DFT results

| Crystal | Symmetry | Functional | Result | measured |
|---|---|---|---|---|
| CeSn3 | Pm-3m | revPBE+D3 | formation energy -0.60 eV/atom | formation enthalpy = -49.08 kcal/mol (AuCu3 type, 298 K, DTA) |
| rutile titanium dioxide | - | GGA-PBE | volume per atom 10.7 Å^3/atom | volume = 10.38 Å³/atom (diffraction) |
| wurtzite AlN | P63mc | MS2 | elastic stiffness c33 380 GPa; elastic stiffness c44 118 GPa; elastic stiffness c66 131 GPa | C33 = 388.5 GPa (single crystal, ultrasonic pulse-echo), C44 = 124.6 GPa (single crystal, ultrasonic pulse-echo), C66 = 135 GPa (wurtzite, 300 K, from (C11-C12)/2) |
| rutile-type manganese(II) fluoride | - | B3LYP | optical dielectric constant 2.31 | electronic permittivity = 2.25 (rutile, single crystal, along c, infrared reflectivity) |